Simulation summary

BeSi3H6 (P-1) by r2SCAN with independent particles and HSE06's gap, at long wavelengths -> long-wavelength birefringence in the independent-particle approximation 0.424, static refractive index in the independent-particle approximation 1.94
monoclinic SnGa3ZnN5 (P21), temperature: 300 by r²SCAN -> κ_L along c at room temperature (r2SCAN-BTE) 51.44 W/(m·K)
monoclinic NiKF5 (P21/c) by HSE06 -> calculated VBM–CBM gap 3.4 eV
cubic NiYSb (F-43m) by r²SCAN -> ΔE_f -1.0 eV/atom
rhombohedral Al2Ge4O9 (R3) by HSE06 -> calculated direct band gap 4.49 eV, theoretical density 4.12 g/cc, decomposition energy ΔE_d (compound minus competing phases) 45 meV per atom
Na7Au9S8 (C2) by GGA-PBEsol -> ΔE_f -0.6 eV/atom
hexagonal SnIrHf (P-62m) by r²SCAN -> G-modulus 72 GPa, modulus of elasticity in tension 190 GPa
monoclinic SnNiNa2O4 (C2/m), temperature: 300 by r2SCAN+U -> four-phonon contribution to the total scattering rate of heat-carrying phonons at room temperature (BTE, r2SCAN+U) 4.4 %, mean free path at which the normalized cumulative κ_ph reaches 0.5 at room temperature in r²SCAN+U BTE calculations 35.9 nm
chalcopyrite CuBSe2 (I-42d), wavelength: 355, thickness: 2000, diameter: 80, bias: 5, gap: HSE06, bands: semilocal by HSE06, with r2SCAN's spin-orbit correction -> calculated band gap energy E_g of the photodiode material 2.36 eV
NaTlO2 (I-42d) by r2SCAN+rVV10 -> calculated direct band gap 0.67 eV
triclinic P2Cl14As4 (P-1) by rev-vdW-DF2 -> ΔE_f -0.7 eV/atom
orthorhombic AgCs3 (Cmcm) by r²SCAN (remark: the magnetic order is undecided) -> magnetic moment 0.1 μB per atom
monoclinic Al2NaKSb8 (P21/m) by r2SCAN+rVV10 -> atomic volume 32 Å^3/atom
MgNbB4 (Pmmm) by r²SCAN -> ΔE_f -0.5 eV/atom
orthorhombic SnSrO3 (Cmcm) by HSE06 -> atomic volume 13 Å^3/atom [observed: SnSrO3 (Pnma): volume = 13.13 Å³/atom (diffraction)]
Ni2Be3Si (R-3m) by r²SCAN -> r2SCAN electron-phonon resistivity at room temperature in the lowest-resistivity direction 9.59 μΩ cm, maximum-to-minimum directional resistivity ratio from the r²SCAN functional 1.82, r2SCAN electron-phonon resistivity at 77 K in the Ziman approximation 0.91 μΩ cm, temperature coefficient of the phonon-limited resistivity at room temperature 0.447 % per K, τ_Drude (300 K, r2SCAN) 13.9 fs, r2SCAN plasma frequency 5.58 eV
cubic Ba2Si3O12Te2 (P213), (100)-oriented surface by r²SCAN -> valence band maximum below the vacuum level 6.1 eV
IrB (F-43m) by HSE06 -> HSE06 maximum zone-center phonon frequency without the non-analytical term correction 626 cm-1, HSE06 Raman shift of the most intense line 626 cm-1
cubic Cu12Si3S8 (Fm-3m), element: Si by GGA-PBEsol -> mean σ_iso(²⁹Si) 484 ppm, range of ²⁹Si NMR shieldings across sites 290 ppm
tetragonal Hg6Rb2S7 (P42nm) by r2SCAN+rVV10 -> theoretical density 6.67 g/cc, decomposition energy ΔE_d (compound minus competing phases) 4 meV per atom, crystal binding energy relative to isolated atoms 2.36 eV/atom [observed: Hg6Rb2S7 (phase not stated): density = 6.65 g/cm³ (X-ray density)]
LaSiN2H (Pca21) by GGA-PBEsol -> magnetic moment 0.0 μB per atom
hexagonal LiBC (P63/mmc) by r²SCAN -> theoretical density 2.17 g/cc, decomposition energy ΔE_d (compound minus competing phases) -87 meV per atom, crystal binding energy relative to isolated atoms 5.58 eV/atom
hexagonal BiIn2As2 (P-6m2) by r2SCAN+rVV10 -> theoretical density 7.21 g/cc, decomposition energy ΔE_d (compound minus competing phases) 252 meV per atom, crystal binding energy relative to isolated atoms 2.83 eV/atom, density of states at the Fermi energy 0.34 per eV per atom
tetragonal MnCs3Br5 (I4/mcm) by r2SCAN+U+rVV10 -> bulk modulus B 14 GPa